Simulation summary

At the PET-OMat-S (machine-learned potential) level, NiSi (#59) (+2.25% [001]/[010] shear strain) shows a lowest optical phonon at the zone centre (negative if imaginary) of 183.7 cm⁻¹. At the r²SCAN level, AgAlCsF6 (#5) shows a lattice constant a of 5.652 Å, a lattice constant b of 9.327 Å, a lattice constant c of 6.324 Å, a density of 3.804 g/cm³, a mean distance to the nearest neighbour of 1.974 Å and a β of the conventional cell of 91.20 °. At the WC level, AgTiZr (#107) shows a calculated band gap of 0.00 eV. Experiment gives Al2GaN3 (alloy, P63mc) a band gap of 4.87 eV (film, optical transmittance and reflectance). According to GW (G₀W₀@r2SCAN), Al2GaN3 (#71) ((010)-plane biaxial strain: +1.5%, cell clamped out of plane) has a calculated smallest direct gap of 4.139 eV. At the r²SCAN level, CoSc4 (#87) (remark: without LO-TO splitting) shows a top optical phonon of 235 cm⁻¹. As measured, MnTe (P63/mmc) has an ordered moment of 4.62 μB (for Mn, at 2 K, by neutron diffraction, on a single crystal). According to PBEsol, MnTe (P63/mmc) (remark: not the ground state) has a density of states within about 0.4 eV of the Fermi level of 1.033 states/eV per atom, a spin polarisation near the Fermi level of -43.45 %, a highest zone-centre vibration of the computed cell of 185.8 cm⁻¹ and a largest spin moment on one atom of 3.570 μB. According to r2SCAN+D4, BaO4SrZn2 (#31) has a mean electronic relative permittivity of 4.009 and a long-wavelength refractive index (mean over directions) of 2.002. At the PBEsol level, AlAs2In3Sb2 (#156) (under uniaxial strain of +2% in the [0001] direction) shows a lowest optical phonon at the zone centre (negative if imaginary) of 27.78 cm⁻¹. According to PBEsol, CdMg4S4Se (#160) has a lowest optical phonon at the zone centre (negative if imaginary) of 33.12 cm⁻¹. At the DD-r2SCANH level, Au2BaSeSiTe3 (#1) (under uniaxial strain of -1.6% in the [100] direction) shows a calculated band gap of 1.62 eV. At the Stillinger-Weber (force field) level, ordered ZnS0.2Te0.8 (#160) shows a volume of 26.5 Å³ per atom. According to r²SCAN, AlCu5 (#189) has an energy of formation of -0.14 eV per atom. According to LDA, FeMn4 (#87) (at a pressure of 4 GPa) has a calculated band gap of 0.00 eV. At the PBEsol level, Ca2F6Mg (#162) (under uniaxial strain of +1.5% in the [0001] direction) shows a lowest optical phonon at the zone centre (negative if imaginary) of -58.13 cm⁻¹, a mean electronic relative permittivity of 2.178, a long-wavelength refractive index (mean over directions) of 1.476 and a birefringence (extraordinary less ordinary index) of -0.043. According to SCAN+rVV10, ordered Mg0.5Zn0.5Se (#115) (at a pressure of 2 GPa) has a volume of 23.4 Å³ per atom. According to BEEF-vdW, Y2ZrTaAs2 (Immm) has a calculated band gap of 0.00 eV. At the MACE-MPA-0 (machine-learned potential) level, BaCu2S4Si (#121) shows a shear modulus (Hill average) of 10.91 GPa, a Young's modulus (Hill average) of 30.67 GPa, an elastic constant C11 of 74.60 GPa, an elastic constant C12 of 72.26 GPa, an elastic constant C13 of 43.38 GPa and an elastic constant C33 of 52.68 GPa. According to PBEsol+DMFT, GeMnRhTi (#216) (under biaxial strain of -1.6% in the (001) plane) has a calculated band gap of 0.00 eV. According to PBE0+SOC, Hg4Se2Te5Zn3 (#160) has a volume of 30.6 Å³ per atom. At the r²SCAN level, Ca8N4Se (F-43m) (remark: doubtful) shows a hole mass (harmonic mean over directions) of 1.216 m_e. According to SCAN+rVV10, K2Li2Se4Ti (#21) has an energy of formation of -1.44 eV per atom. According to LDA, AgF2Rb (#166) has a mean electron mass of 0.89 electron masses. At the HSE06 level, LaPdTe (#187) shows a volume of 25.3 Å³ per atom. Experimentally, unstrained TiO2 (anatase, I41/amd) has a band gap of 3.2 eV (bulk value). According to HSE06, anatase TiO2 (I41/amd) (+1.5% uniaxial strain along [100], other dimensions held) has a calculated band gap of 3.59 eV.